DFT results

Within DFT (r2SCAN), orthorhombic NdFeSi2 in #63 is found to have a maximum atomic-sphere spin moment excluding 4f moments of 2.22 Bohr magnetons.
triclinic MnVCl6 in #1 was studied in r²SCAN+U+rVV10, where its V/N equals 23.2 Å³/atom.
Within r²SCAN+rVV10, C7H13IO5 in C2 is found to have a hole mass along the b-axis of 3.8 m_0 and a hole eff. mass (a direction) of 5.8 m_0.
orthorhombic Ba2Pd5Sn4 in #69 was studied in DFT (r2SCAN), where its distance between the nearest palladium and tin atoms equals 2.66 Å and its distance between the nearest barium and tin atoms equals 3.62 Å.
orthorhombic MgAlF5 in #19 was studied in DFT (r2SCAN), where its E(VB) − E(VB−1) equals 0.00 eV.
Within DFT (r2SCAN), ZrRuSi in P-62m is found to have an average interband ε₂ between 800 and 2500 nm of 21.
Within DFT (r2SCAN), Pd4Cu in I4/mmm is found to have an absorption cross section per particle volume (C_abs/V) for a small sphere immersed in water, 400 to 700 nm of 17 μm²/μm³ and an absorption cross section per particle volume (C_abs/V) for a small sphere immersed in water, 700 to 1350 nm of 3.3 μm²/μm³.
trigonal Fe7Al2 in #164 was studied in DFT (r2SCAN), where its L* (CIELAB colour) equals 79, its redness (a*) equals 1, its CIE 1976 b* coordinate equals 5 and its C*ab equals 5.
La2RhIrIn4 in Amm2 was studied in DFT (r2SCAN), where its reflectance at 450 nm equals 51 %, its reflectance at 550 nm equals 50 %, its reflectance at 633 nm equals 51 % and its reflectance at 650 nm equals 51 %.
tetragonal La2Pd3GaSn4 in #115 was studied in DFT (r2SCAN), where its n(Ga 4s) per atom summed over filled states equals 1.1, its band center ε_4s − EF of occupied Ga states equals -6.87 eV, its n(Ga 4p) per atom summed over filled states equals 2.1, its band center ε_4p − EF of occupied Ga states equals -3.82 eV, its n(Sn 5s) per atom summed over filled states equals 1.3 and its band center ε_5s − EF of occupied Sn states equals -7.82 eV.
Within r²SCAN+U, FeInNpO6 in P42nm is found to have a net spin moment of 0.67 μB per atom.
Within r²SCAN shifted to the HSE06 gap, monoclinic TlCoCrSe3 in #11 is found to have a zero-frequency electronic refractive index of 3.21, an optical permittivity ε_opt of 10.3, an index of refraction at 589 nm of 3.61, a long-wavelength birefringence of 0.298, a Δn at 589 nm of 0.519 and a photon energy hν at the 1 per micron onset of direct absorption of 1.19 eV.
Within DFT (r2SCAN), tetragonal BaMg2PtSi in #107 is found to have a reflectance at 450 nm of 47 %, a reflectance at 550 nm of 58 %, a reflectance at 633 nm of 56 % and a reflectance at 650 nm of 56 %.
orthorhombic LiSr2BiS4 in #74 was studied in DFT (r2SCAN), where its V/N equals 24.7 Å³/atom.
monoclinic C10H22Br2N2 in #15 was studied in r²SCAN+rVV10, where its n(Br 4p) per atom summed over filled states equals 5.7 and its bromine 4p band centre (filled states only, valence band top at zero) equals -0.43 eV.
Within r²SCAN+U, monoclinic CaCuGe2O6 in #15 is found to have a ΔEf of -2.03 eV per atom.
Within DFT (r2SCAN), Ca3Cu2In7 in R-3m is found to have a L* (CIELAB colour) of 84, a redness (a*) of 1, a CIE 1976 b* coordinate of 2 and a C*ab of 2.
cubic La7Sn in #225 was studied in DFT (r2SCAN), where its n(Sn 5p) per atom summed over filled states equals 2.9 and its band center ε_5p − EF of occupied Sn states equals -1.62 eV.
Eu3P3N7 in P2/c was studied in DFT (r2SCAN), where its V/N equals 13.2 Å³/atom.
tetragonal SrMgAuSn2 in #119 was studied in DFT (r2SCAN), where its ρ equals 6.97 g cm⁻³.
Within r²SCAN+rVV10, monoclinic Na3HBrCl in #11 is found to have an E(VB) − E(VB−1) of 0.64 eV.
Within r²SCAN+rVV10, orthorhombic TlHgAsS3 in #64 is found to have a V/N of 25.1 Å³/atom. When it is measured, the volume is 25.02 Å³/atom (diffraction).
orthorhombic HfCoSi2 in #71 was studied in DFT (r2SCAN), where its ε2 at 3 eV excluding the intraband (Drude) term equals 15 and its ε2 at 5 eV excluding the intraband (Drude) term equals 12.
tetragonal Fe2NiPt in #123 was studied in DFT (r2SCAN) (remark: metallic, and in good metals electrons carry most of the heat), where its B/G ratio equals 2.40, its longitudinal speed of sound equals 5.09 km s⁻¹, its shear wave velocity equals 2.63 km s⁻¹, its average elastic wave velocity vm equals 2.95 km s⁻¹, its ΘD equals 377 K and its minimum lattice contribution to the thermal conductivity equals 1.1 W/m·K.
Within DFT (r2SCAN), monoclinic Ni2Cu5Zn2 in #8 is found to have a hyperbolic bandwidth of 0.00 eV and an average interband ε₂ between 800 and 2500 nm of 28.
Within DFT (r2SCAN), tetragonal ZrPt5Sb in #123 is found to have a ΔEf of -0.77 eV per atom.
Within r²SCAN+U, NbVO4 in P21/c is found to have an electron effective mass at 38° from the normal to the bc plane of 6.6 m_0, an electron m* (∥ b) of 7.6 m_0 and an electron effective mass at 38° from the c axis of 16 m_0.
hexagonal PaPt2Al in #194 was studied in DFT (r2SCAN), where its electronic density of states at the Fermi level N(EF) equals 0.67 per eV per atom.
orthorhombic Cr3Rh13 in #38 was studied in DFT (r2SCAN), where its net spin moment equals 0.00 μB per atom.
monoclinic CaAu3Sn3 in #11 was studied in DFT (r2SCAN), where its mean net atomic charge of Ca from Bader analysis equals 1.46 e, its mean net atomic charge of Au from Bader analysis equals -0.86 e and its mean net atomic charge of Sn from Bader analysis equals 0.37 e.
Within r²SCAN+rVV10, cubic Ce4Sb3 in #220 is found to have a net spin moment of 0.99 μB per atom.
triclinic C14H12BBrF4O2 in #2 was studied in r²SCAN+rVV10 shifted to the HSE06 gap, where its zero-frequency electronic refractive index equals 1.73, its optical permittivity ε_opt equals 2.99, its index of refraction at 589 nm equals 1.77, its long-wavelength birefringence equals 0.268, its Δn at 589 nm equals 0.298 and its Abbe no. equals 25.